Calculated properties

Formula & Symmetry & Theory & Result & experimental value \\
\hline
InCrBr2F & P4/mmm & r2SCAN+U+rVV10 & nearest-neighbour Cr–F distance 1.95 Å; nearest-neighbour Cr–Br distance 2.73 Å; nearest-neighbour In–Br distance 3.36 Å & - \\
HfTi$_{2}$S$_{6}$ (hafnium titanium sulfide) & P$\bar{3}$1m & r2SCAN+rVV10 shifted to the HSE06 gap & calculated onset–gap separation (E$_{onset}$ − E$_{gap}$) 0.55 eV; direct absorption onset at α = 10 μm⁻¹ 1.69 eV; α at 589 nm (direct transitions only) 24 per μm; ideal solar cell efficiency η (thickness L = 0.5 μm, direct absorption) 17.3 % & - \\
CsNa2Si17 & Fd-3m & r2SCAN meta-GGA & absorption cross section per unit volume of a small sphere in water from 400 to 700 nm 3.3 μm²/μm³; absorption cross section per unit volume of a small sphere in water from 700 to 1350 nm 14 μm²/μm³ & - \\
Mn-Co-Ru compound Mn$_{4}$CoRu & Cmmm & r2SCAN meta-GGA & average Bader volume of Mn 12.5 Å^3; average Bader volume of Co 12.4 Å^3; average Bader volume of Ru 16.9 Å^3 & - \\
CaMgRh2Ge2 & P4mm & r2SCAN meta-GGA & avg. Im ε$_{inter}$ for λ from 800 to 2500 nm 23 & - \\
Au$_{3}$InGaSb (gold indium gallium antimonide) & P2$_{1}$/m & r2SCAN meta-GGA & Sb 5p PDOS at E$_{F}$ (states/eV/Sb atom) 0.57 & - \\
Zr-Co-Ga compound Zr$_{6}$CoGa$_{2}$ & P$\bar{6}$2m & r2SCAN meta-GGA & average Bader charge of Zr 0.91 e; average Bader charge of Co -2.10 e; average Bader charge of Ga -1.67 e & - \\
Ti-Ta-Fe compound Ti$_{6}$TaFe$_{5}$ & Immm & r2SCAN meta-GGA & Ti 3d PDOS at E$_{F}$ (states/eV/Ti atom) 0.57; Ta 5d PDOS at E$_{F}$ (states/eV/Ta atom) 1.10; Fe 3d PDOS at E$_{F}$ (states/eV/Fe atom) 0.71 & - \\
C10H20Br2GeS4 & P2/c & r2SCAN+rVV10 & average Bader charge of Ge 0.94 e; average Bader charge of C -0.07 e; average Bader charge of H 0.05 e; average Bader charge of S -0.03 e; average Bader charge of Br -0.57 e & - \\
BaPb$_{2}$TeO$_{6}$ & P2$_{1}$/c & r2SCAN meta-GGA & number of electrons in occupied 5p states per Ba atom 5.9; occupied Ba 5p band center relative to the valence band maximum -11.05 eV; number of electrons in occupied 6s states per Pb atom 1.8; occupied Pb 6s band center relative to the valence band maximum -5.63 eV; number of electrons in occupied 6p states per Pb atom 1.0; occupied Pb 6p band center relative to the valence band maximum -2.56 eV & - \\
hexagonal boron nitride & - & HSE06 hybrid DFT & calculated min. direct gap 4.90 eV; calculated energy gap including spin-orbit interaction 4.86 eV & band gap 5.96 eV (hexagonal, indirect); BN (hexagonal (layered), P63/mmc): smallest direct gap 6.42 eV (film, 300 K, photocurrent excitation spectroscopy) \\
Zr-Mo-In compound Zr$_{6}$MoIn & R$\bar{3}$ & r2SCAN meta-GGA & imaginary dielectric function ε$_{2}$ (interband only) at 0.5 eV 106; imaginary dielectric function ε$_{2}$ (interband only) at 0.75 eV 74; imaginary dielectric function ε$_{2}$ (interband only) at 1 eV 44; imaginary dielectric function ε$_{2}$ (interband only) at 1.25 eV 33; imaginary dielectric function ε$_{2}$ (interband only) at 1.5 eV 32; imaginary dielectric function ε$_{2}$ (interband only) at 2 eV 24 & - \\
IrIn$_{4}$S$_{2}$ (iridium indium sulfide) & C2/m & r2SCAN+rVV10 & Ir 5d PDOS at E$_{F}$ (states/eV/Ir atom) 0.34; In 5s PDOS at E$_{F}$ (states/eV/In atom) 0.056; In 5p PDOS at E$_{F}$ (states/eV/In atom) 0.081; S 3p PDOS at E$_{F}$ (states/eV/S atom) 0.040 & - \\
Sc$_{2}$AlVO$_{6}$ (scandium aluminum vanadium oxide) & R3 & r2SCAN+U & heat of formation -3.40 eV atom⁻¹ & - \\
Ba$_{3}$CaRhO$_{6}$ (barium calcium rhodium oxide) & R$\bar{3}$c & r2SCAN shifted to the HSE06 gap & n$_{o}$(589 nm) 1.78; refractive index at 589 nm for light polarized along c 1.36 & - \\
Mn$_{7}$CrO$_{16}$ (manganese chromium oxide) & P2/m & r2SCAN+U & m$_{e}$* at 5° from the (100) plane normal 4.5 m0; effective electron mass at 5° to the c direction 9.9 m0; m$_{e}$* along b 22 m0 & - \\